{"compound": "L12 Al3Hf", "system": "(111) slab", "method": "DFT (PBEsol)", "surface energy [J/m2]": 1.16}
{"compound": "tetragonal BeCdSiS4", "space_group": "I-4, no. 82", "method": "r2SCAN+rVV10", "net moment [μB/atom]": 0.00}
{"compound": "triclinic PtEr6Br10", "space_group": "P-1, no. 2", "method": "hybrid DFT (HSE06)", "remark": "4f levels left out", "calculated band gap [eV]": 1.25}
{"compound": "monoclinic Zr4Sc5N10", "space_group": "C2/m, no. 12", "method": "r2SCAN+rVV10", "bulk modulus [GPa]": 220}
{"compound": "CaGa2SiO6", "space_group": "P21/c", "method": "hybrid DFT (HSE06)", "calculated band gap [eV]": 5.35}
{"compound": "Na4CaWN4", "space_group": "Cm", "system": "(110) surface", "method": "DFT (r2SCAN)", "surface energy [J/m2]": 0.63}
{"compound": "rhombohedral Nb2Sn2Se4Cl3", "space_group": "R3, no. 146", "system": "(0001) slab", "method": "r2SCAN+rVV10", "work function [eV]": 5.59}
{"compound": "triclinic AlZn2HgLiS5", "space_group": "P1, no. 1", "method": "r2SCAN+rVV10", "volume [Å³/atom]": 20.4}
{"compound": "SrRhO3", "space_group": "Pnma", "system": "(101) surface", "method": "DFT (r2SCAN)", "surface energy [J/m2]": 1.25}
{"compound": "rhombohedral Ti5GeN4", "space_group": "R-3m, no. 166", "method": "DFT (r2SCAN)", "volume [Å³/atom]": 10.8}
{"compound": "orthorhombic Rb4P3", "space_group": "Cmcm, no. 63", "method": "r2SCAN+rVV10", "largest atomic moment [μB]": 0.12, "magnetisation [T]": 0.00}
{"compound": "YPt12Zn3", "space_group": "Im-3m", "system": "(111) surface", "method": "RPBE", "adsorption energy of H by RPBE [eV]": -0.54, "adsorption energy of OH by RPBE [eV]": -0.30, "adsorption energy of H less that of OH by RPBE [eV]": -0.24}
{"compound": "monoclinic WAs2O7", "space_group": "P21, no. 4", "method": "r2SCAN+U", "shear modulus [GPa]": 19, "Young's modulus [GPa]": 44}
{"compound": "orthorhombic UMnO4", "space_group": "Imma, no. 74", "experimental value": "volume = 13.06 Å³/atom (diffraction)", "method": "r2SCAN+U", "volume [Å³/atom]": 13.1}
{"compound": "orthorhombic VGaI2Br", "space_group": "Pnma, no. 62", "method": "r2SCAN+rVV10", "largest atomic moment [μB]": 2.55, "magnetisation [T]": 0.00, "lead of parallel spins over the best other order [meV per magnetic atom]": -7}
{"compound": "beta-Mg3As2", "space_group": "P-3m1", "experimental value": "Mg3As2 (Mn2O3 type, Ia-3): density = 3.148 g/cm³", "method": "DFT (r2SCAN)", "density [g/cm³]": 3.51, "cohesive energy [eV/atom]": 2.94}
{"compound": "monoclinic BaAgS2O8", "space_group": "C2/m, no. 12", "method": "DFT (r2SCAN)", "shear modulus [GPa]": 16, "Young's modulus [GPa]": 43}
{"compound": "hexagonal Sn5Pt4", "space_group": "P63/mmc, no. 194", "method": "BEEF-vdW", "energy of formation [eV/atom]": -0.47}
{"compound": "tetragonal IrLaC2", "space_group": "P41, no. 76", "method": "DFT (r2SCAN)", "shear modulus [GPa]": 64, "Young's modulus [GPa]": 171}
{"compound": "trigonal Mo6Ti13N21", "space_group": "P-31m, no. 162", "method": "DFT (r2SCAN)", "energy of formation [eV/atom]": -1.42}
{"compound": "hexagonal Ni17Pr2", "space_group": "P63/mmc, no. 194", "method": "DFT (r2SCAN)", "remark": "4f moments left out", "net moment [μB/atom]": 0.47}
{"compound": "AuNb7S16", "space_group": "P2/c", "method": "r2SCAN+rVV10", "volume [Å³/atom]": 19.6}
{"compound": "trigonal Zr5B4As2N2", "space_group": "P-3m1, no. 164", "system": "rich: N", "method": "DFT (r2SCAN)", "surface energy of the lowest termination of the easiest face at the N-rich limit [J/m²]": 0.06, "work function of the lowest termination of the easiest face at the N-rich limit [eV]": 5.49}
{"compound": "TaGa", "space_group": "Cmcm", "method": "RPA on RPBE's orbitals, for r2SCAN's lowest face", "surface energy by the RPA [J/m²]": 1.99}
{"compound": "tetragonal ZrOSe", "space_group": "P4/nmm, no. 129", "system": "(001) slab", "method": "DFT (r2SCAN)", "surface energy [J/m2]": 0.13}
{"compound": "orthorhombic PtK2Te2", "space_group": "Immm, no. 71", "method": "r2SCAN+rVV10", "energy of formation [eV/atom]": -0.93}
{"compound": "Zn20Si20AsN39", "space_group": "P1", "system": "neutral Zn vacancy, Zn-rich", "method": "DFT (r2SCAN)", "defect formation energy [eV]": 2.20}
{"compound": "monoclinic Pb4TlCs3O6", "space_group": "P21/m, no. 11", "method": "hybrid DFT (HSE06)", "volume [Å³/atom]": 28.3}
{"compound": "tetragonal SnZnCuAgTe4", "space_group": "I-4, no. 82", "system": "(213) slab", "method": "r2SCAN+rVV10", "surface energy [J/m2]": 0.51}
{"compound": "double perovskite SnMgLa2O6", "method": "DFT (r2SCAN)", "net moment [μB/atom]": 0.00}
{"compound": "LiRaBiTe3", "space_group": "Cmcm", "system": "neutral Ra vacancy", "method": "r2SCAN+rVV10", "change of the net moment by a vacancy [μB]": 0.00}
{"compound": "tetragonal ZrHf4C4", "space_group": "I4/m, no. 87", "system": "dilute O impurity", "method": "DFT (r2SCAN)", "heat of solution of O on C's site [eV]": -5.77, "heat of solution of O on C's site at saturation [eV]": 0.15, "change of volume by one atom of O on C's site [Å³]": -2.3}